Formula & Space group & System & Theory & Remark & Highest phonon wavenumber at q = 0 (without LO–TO splitting) [cm^-1] & measured \\
\hline
tetragonal SiS$_2$ & No. 122 & +1.5% biaxial strain in the (001) plane & LDA & without LO-TO splitting & 546 & unstrained SiS2 (bulk chain structure of edge-sharing tetrahedra, Ibam): highest zone-centre phonon 630 cm⁻¹ (Raman) \\
Ga$_4$TeSe$_2$S & No. 156 & - & PBE+D3(BJ) & without LO-TO splitting & 310 & - \\
Al$_2$PAs & No. 115 & +1.8% shear strain between [100] and [001] & PBE & without LO-TO splitting & 404 & - \\
hexagonal InGaO3 & P63/mmc & +1% uniaxial strain along [0001] & PBEsol & without LO-TO splitting & 636 & - \\